DFT results

Task: estimate the PET-MAD-S 1.6 (machine-learned potential) result for ordered PtS0.2Se1.6Te0.2 (space group P3m1) (remark: doubtful: it includes the strain energy of another functional's geometry).
Answer: heat of formation -0.4 eV atom⁻¹

Q: What does EAM (force field) give for Au8Ag (space group I4/mmm)?
A: The isotropic shear modulus μ (Hill approximation) is 29.44 GPa, the modulus of elasticity (Hill average) is 83.23 GPa, the elastic stiffness constant C11 is 211.3 GPa, the elastic stiffness constant C12 is 120.2 GPa, the elastic stiffness constant C13 is 149.8 GPa and the elastic stiffness constant C33 is 181.1 GPa.

Q: What does r2SCAN+rVV10 give for PtIrGeSi (space group Pm) (+1.5% (010) biaxial strain, out-of-plane dimension fixed)?
A: The D(E) averaged from about 0.2 eV below to about 0.2 eV above EF is 0.153 states/eV per atom.

Task: estimate the r2SCAN+D4 result for CH3F2NOS (space group P-1) (-2% biaxial strain in the (100) plane).
Answer: atomic volume 11 Å^3/atom

Task: estimate the HSE result for ordered Mg0.2Hg0.8S (space group P3m1) (P3m1 configuration, 20% heteroatomic pairs).
Answer: theoretical minimum direct energy gap 0.762 eV

Task: estimate the HSE06+D3 result for C6H8O4 (space group P1) (external pressure of 2 GPa) (remark: doubtful).
Answer: hole effective mass mh* harmonically averaged over directions 4.036 m_e

Task: estimate the rSCAN result for HfVSb (space group I4/mmm).
Answer: heat of formation -0.4 eV atom⁻¹

Q: What does SCAN give for Mn3Se4 (space group P6_3/m) (AFM, alternating (0001) planes) (remark: doubtful: it includes the strain energy of another functional's geometry)?
A: The ΔE vs. FM start is -24.35 meV per Mn atom.

Task: estimate the HSE result for Ti3Nb2Cr2 (space group C2/m).
Answer: D(E) averaged from about 0.2 eV below to about 0.2 eV above EF 0.774 states/eV per atom

Task: estimate the GGA-PBEsol result for PdNi6Si4 (space group P3m1).
Answer: theoretical E_gap 0.0 eV

Task: estimate the MACE-MPA-0 (machine-learned potential) result for FePtAuCu (space group I-4m2).
Answer: elastic stiffness constant C44 86.27 GPa, ν (Hill average) 0.350, vL (polycrystal) 4.124 km/s, transverse sound velocity vt of the polycrystalline aggregate 1.982 km/s and ΘD (elastic) 272.3 K

Task: estimate the r2SCAN+rVV10 result for C20H14MnS10 (space group P-1).
Answer: atomic volume 13 Å^3/atom

Q: What does PET-OMAD-S (machine-learned potential) give for ordered Hg0.25Zn0.75S (space group Amm2) (Imm2-ordered)?
A: The relative energy vs. P-43m ordering is 7.438 meV/atom.

Task: estimate the optB88-vdW result for ordered Cd2SnS0.5Te2.5 (space group P3m1) (at the lattice parameters of Pb4Sn2STe5).
Answer: D(E) averaged from about 0.4 eV below to about 0.4 eV above EF 0.182 states/eV per atom

Q: What does r2SCAN+D3(BJ) give for Ta2Se5 (space group Pmmn) (-1% biaxial strain in the (001) plane)?
A: The atomic volume is 32 Å^3/atom.

Q: What does TPSS give for Sc3NiCu2Al3 (space group P-62m) (remark: doubtful: it includes the strain energy of another functional's geometry)?
A: The heat of formation is -0.5 eV atom⁻¹.

Q: What does r2SCAN+rVV10 give for SrHfPb2O6 (space group F-43m)?
A: The theoretical minimum direct energy gap is 3.207 eV.

Q: What does r2SCAN+SOC give for AuNi2InSn4 (space group P-3m1) (+1% biaxial strain parallel to (11-20))?
A: The D(E) averaged from about 0.2 eV below to about 0.2 eV above EF is 0.410 states/eV per atom.

Task: estimate the optB88-vdW result for Cr2Ru (space group Fd-3m) (at 1.5 GPa).
Answer: D(E) averaged from about 0.2 eV below to about 0.2 eV above EF 0.758 states/eV per atom

Q: What does PBEsol+SOC give for Fe6Si (space group R-3m) (ferromagnetic configuration)?
A: The D(E) averaged from about 0.2 eV below to about 0.2 eV above EF is 0.842 states/eV per atom, the largest atomic spin magnetic moment is 2.338 μ_B and the maximum absolute local orbital moment is 0.054 μ_B.

Q: What does HSE12s give for Fe2Pt3Pd7 (space group C2/m) (sheared by +1.8% between the [010] and [100] axes)?
A: The theoretical E_gap is 0.0 eV.

Task: estimate the rVV10 result for C18H10Cl2N2O4 (space group P2_1/c).
Answer: lowest zone-center optical phonon frequency (negative if imaginary) 23.74 cm^-1

Task: estimate the GGA-PBEsol result for ordered PbMgS0.5Se1.5 (space group P4mm).
Answer: atomic volume 24 Å^3/atom

Task: estimate the HSE result for RbLiIrF6 (space group P312).
Answer: largest atomic spin magnetic moment 0.760 μ_B

Task: estimate the B1WC result for ordered Hg0.2Mg0.4Zn0.4S0.2Te0.8 (space group P1).
Answer: theoretical minimum direct energy gap 1.884 eV

Q: What does r²SCAN give for wolframite-type FeNbO4 (-2% biaxial strain parallel to (001))?
A: The effective mass of electrons is 3.48 m_e.

Q: What does r²SCAN give for Ba3SrNi4O8 (space group Imm2) (-1% uniaxial strain along [001]) (remark: doubtful)?
A: The hole effective mass mh* harmonically averaged over directions is 1.358 m_e.

Q: What does GGA-PBEsol give for La4PdPS2 (space group P2/m)?
A: The heat of formation is -1.6 eV atom⁻¹.

Task: estimate the PET-OMat-S (machine-learned potential) result for Ba2CdS3 (space group Pnma).
Answer: atomic volume 29 Å^3/atom
Experiment gives it a volume of 27.77 Å³/atom (diffraction).

Task: estimate the r²SCAN result for BiAs3Se6 (space group P21/m).
Answer: theoretical E_gap 0.7 eV

Q: What does PET-OMAD-S (machine-learned potential) give for TiPt3Li2 (space group Cmmm)?
A: The incompressibility is 139 GPa.

Q: What does GGA-PBEsol give for ordered Mg0.25Zn0.75Pd (space group P4/mmm)?
A: The elastic stiffness constant C33 is 183.0 GPa, the elastic stiffness constant C44 is 92.67 GPa, the ν (Hill average) is 0.309, the vL (polycrystal) is 4.980 km/s, the transverse sound velocity vt of the polycrystalline aggregate is 2.619 km/s and the ΘD (elastic) is 361.2 K.